Simulation summary

Within DFT (PBE), PdMn [C2/m, No. 12] (at 3 GPa) is found to have a net spin moment of 0.00 μB/atom. VCuOTe [P4/nmm, No. 129] ((001) in-plane biaxial strain of +1%, no out-of-plane cell relaxation) was studied in DFT (PBEsol), where its net spin moment equals 0.53 μB/atom. Within hybrid DFT (HSE06), a nanosheet of TiCl₃ is found to have a net spin moment of 0.25 μB/atom. Within DFT (PBEsol), PdFe [Pm3̄m, No. 221] (remark: not the ground state) is found to have a net spin moment of 1.69 μB/atom. In the lab, PdFe (alloy, Fm-3m) shows a saturation moment per atom of 1.685 μB (magnetic induction). CoMnSb₂As₂ [Pm, No. 6] (at 12 GPa) was studied in DFT (PBE), where its net spin moment equals 0.12 μB/atom. Within WC, CrHfCN [Cm] is found to have a net spin moment of 0.00 μB/atom. Al₃CoAg [R3m, No. 160] was studied in DFT (PBE), where its net spin moment equals 0.20 μB/atom. Within DFT (LDA), Ir₂Co [P3̄m1, No. 164] ((0001) plane strained biaxially by +3%) is found to have a net spin moment of 0.48 μB/atom. Within optB88-vdW, Pd₃Mn [Pm3̄m, No. 221] is found to have a net spin moment of 1.13 μB/atom. TaTi3O8 [Cmmm] was studied in DFT (PBE) (remark: doubtful: the smearing may have much effect on the result), where its net spin moment equals 0.07 μB/atom. VCrTe₄ [P2/m, No. 10] (+5.4% [010]/[001] shear strain) was studied in vdW-DF-cx, where its net spin moment equals 0.61 μB/atom. FeSrCO₂ [P4/mmm, No. 123] (alternating spin-up and spin-down (001) planes) was studied in hybrid DFT (HSE06), where its net spin moment equals 0.01 μB/atom.